DFT results

| Crystal | Space group | System | Theory | Remark | Result | measured |
|---|---|---|---|---|---|---|
| ZnCuZr | P4₁22 | - | r2SCAN meta-GGA | - | D_calc 7.67 g/cm3; E_compound − E_competing phases 33 meV/atom; cohesive energy E_c 3.93 eV/atom; electronic density of states at the Fermi level N(E_F) 0.64 per eV per atom | - |
| WAg₂Te₄ | I4̄2m | - | r²SCAN+rVV10 | - | D_calc 6.92 g/cm3; E_compound − E_competing phases 113 meV/atom; cohesive energy E_c 3.51 eV/atom | - |
| KNaTiO3 | C2/c | - | r2SCAN meta-GGA | - | shear modulus 30.6 GPa; Young's modulus 80 GPa | - |
| YInBr4 | I41/a | - | HSE06 hybrid DFT | - | theoretical energy band gap 3.79 eV | - |
| GdAlGeH | P3m1 | - | r2SCAN meta-GGA | - | magnetic moment 0.00 Bohr magnetons per atom | - |
| Lu₃B₁₆ | Amm2 | - | r2SCAN meta-GGA | - | volume per atom 10.2 A^3/atom | - |
| ThBeY₂O₆ | Cmc2₁ | - | r2SCAN meta-GGA | - | volume per atom 13.0 A^3/atom | - |
| matlockite-type barium fluorobromide | - | - | HSE06 hybrid DFT | - | theoretical energy band gap 6.07 eV | optical gap 7.6 eV (excitation spectrum threshold) |
| BiTmO₃ | R3c | - | r2SCAN meta-GGA | - | volume per atom 15.2 A^3/atom | - |
| RbPbF₃ (rubidium lead fluoride) | R3c | - | DFT (PBEsol) | - | magnetic moment 0.00 Bohr magnetons per atom | - |
| LiOH (lithium hydroxide) | Ama2 | - | DD-r²SCANH | - | smallest vertical gap relative to the band gap E_g, both from DD-r2SCANH 0.00 eV | - |
| YCsS₂ | R3̄m | - | r²SCAN+rVV10 | - | D_calc 4.14 g/cm3; E_compound − E_competing phases -109 meV/atom; cohesive energy E_c 5.00 eV/atom | - |
| AlIr₂Fe₂ | I4/mmm | - | DFT (PBE) | - | magnetic moment 1.36 Bohr magnetons per atom | - |
| GaV | I4₁/amd | - | r2SCAN meta-GGA | - | magnetic moment 0.00 Bohr magnetons per atom | - |
| Pd₆Gd₃Si₄ | Cmmm | pair: Pd Si | PET-OMATPES, in a cluster expansion on structures that the potential relaxed and DFT didn't | or higher | complete disordering temperature (MLIP-based cluster expansion) 4000 K | - |
| FeCoSr₂O₆ | P4/mmm | - | r2SCAN meta-GGA | - | D_calc 5.83 g/cm3; cohesive energy E_c 5.12 eV/atom; electronic density of states at the Fermi level N(E_F) 0.388 per eV per atom | - |
| LuCs₃Cl₆ | R3̄c | - | DFT (PBE) | - | volume per atom 40.8 A^3/atom | - |
| IrGaSe | Pmn2₁ | - | r2SCAN meta-GGA | - | magnetic moment 0.00 Bohr magnetons per atom | - |
| PdGeTeO₆ | P3̄1c | - | r2SCAN meta-GGA | - | volume per atom 11.4 A^3/atom | - |
| HgTlCl₃ | Pnma | - | r2SCAN meta-GGA | - | magnetic moment 0.00 Bohr magnetons per atom | - |
| Sc7Cl10 | C2/m | - | r2SCAN meta-GGA | - | magnetic moment 0.00 Bohr magnetons per atom | - |
| Hf₄Pr₂O₁₁ | C2 | - | DFT (PBE) | 4f levels left out | theoretical lowest direct bandgap 3.77 eV | - |
| NaSiAsO₅ | P1 | - | r2SCAN meta-GGA | - | magnetic moment 0.00 Bohr magnetons per atom | - |
| GeBPO₆ | P1 | - | HSE06 hybrid DFT | - | theoretical lowest direct bandgap 6.83 eV; D_calc 3.54 g/cm3 | - |
| ScYGe₃ | C222₁ | - | r2SCAN meta-GGA | - | volume per atom 20.8 A^3/atom | - |
| Li2MgCoN2 | I-42d | - | r2SCAN meta-GGA | - | E_form -0.43 eV/atom | - |
| Rb8LaFe | Fmmm | - | r2SCAN meta-GGA | - | theoretical energy band gap 0.00 eV | - |
| HfMgS₂ | P6₃/mmc | - | HSE06 hybrid DFT | - | theoretical lowest direct bandgap 0.72 eV | - |
| ScLaSrO₄ | Cmc2₁ | - | DFT (PBE) | - | volume per atom 15.0 A^3/atom | - |
| S2Br2 | Aea2 | - | r²SCAN+rVV10 | - | volume per atom 28.6 A^3/atom | volume 30.02 Å³/atom (diffraction) |
| Hg₂GeTe₄ | I4̄2m | - | r²SCAN+rVV10 | - | magnetic moment 0.00 Bohr magnetons per atom | - |
| antifluorite potassium hexabromorhenate | - | - | r²SCAN+rVV10 | - | K_0 19 GPa | - |